* NaLaRu₂O₆ (Imm2): MACE-MPA-0 (machine-learned potential) mean atomic volume 12.0 Å³/atom
* CaPbPt₃O₈ (R3m), +1.5% uniaxial deformation along [112̄0]: DFT-LDA mean atomic volume 13.5 Å³/atom
* α-titanium nitride bromide: PBE+D3(BJ) mean atomic volume 18.1 Å³/atom [measured: volume = 18.26 Å³/atom (diffraction)]
* CoCu (Cmmm): EAM (force field) mean atomic volume 11.4 Å³/atom
* ordered PtSi₀.₂₅Sn₀.₇₅ (Pm): PET-MAD-S 1.6 (machine-learned potential) mean atomic volume 18.5 Å³/atom
* ScBiO2Te (I4mm): DFT (PBE) mean atomic volume 18.7 Å³/atom
* lead-tin yellow type I (P4₂/mbc), ε_biax = -2.4% in the (100) plane: DFT (PBE) mean atomic volume 18.1 Å³/atom
* wurtzite SiGe (P63mc), -1.2% uniaxial strain along [11-20]: Tersoff (force field) mean atomic volume 21.1 Å³/atom
* Gd₂Ni₃Ge₅ (Ibam): PBE+U mean atomic volume 16.9 Å³/atom
* CaMgF₄ (Cmc2₁), P = 16 GPa: DFT (PBE) mean atomic volume 10.9 Å³/atom
* ordered In₀.₅Ga₀.₅As (P3m1): PW91 mean atomic volume 26.6 Å³/atom
* ordered Ta₀.₅Nb₀.₅Ru₃ (P4/mmm), ε_biax = -0.75% in the (100) plane: PET-OMat-S (machine-learned potential) mean atomic volume 14.7 Å³/atom
* HfW₃S₄O₄ (Cmmm), ε_biax = +0.75% in the (001) plane: DFT (PBE) mean atomic volume 15.4 Å³/atom
* β-quartz silica: DFT (PBEsol) mean atomic volume 14.0 Å³/atom [measured: volume = 13.23 Å³/atom (diffraction)]
* Ba₃HfTi₂O₉ (Amm2): MACE-MPA-0+D3(BJ) (machine-learned potential) mean atomic volume 13.7 Å³/atom
* Ga5Al3Se8 (P3m1), -1% biaxial strain in the (0001) plane: PBE+D3(BJ) mean atomic volume 24.1 Å³/atom
* Tl₂MnAlO₄ (Imma): PBE+U mean atomic volume 13.4 Å³/atom
* wurtzite mercury sulfide: CHGNet 0.3.0+D3(BJ) (machine-learned potential) mean atomic volume 26.1 Å³/atom [measured: HgS (F-43m): volume = 25.05 Å³/atom (diffraction)]
* ZrTa₄W₃C₈ (R3m), ε_biax = -2.4% in the (0001) plane: PET-MAD-S 1.6 (machine-learned potential) mean atomic volume 10.8 Å³/atom
* InCuO (Cmme): DFT (PBE) mean atomic volume 18.8 Å³/atom
* AlLi (P-6m2): DFT (PBE) mean atomic volume 16.3 Å³/atom
* ReSnS₂Te₂ (Imm2), ε_biax = -0.5% in the (100) plane: DFT (PBEsol) mean atomic volume 27.0 Å³/atom
* IrSn₂ (Fm3̄m): DFT (PBE) mean atomic volume 22.1 Å³/atom [measured: volume = 21.22 Å³/atom (diffraction)]
* V2W3N5 (P-6m2), +1.2% uniaxial strain along [0001]: DFT (PBE) mean atomic volume 9.8 Å³/atom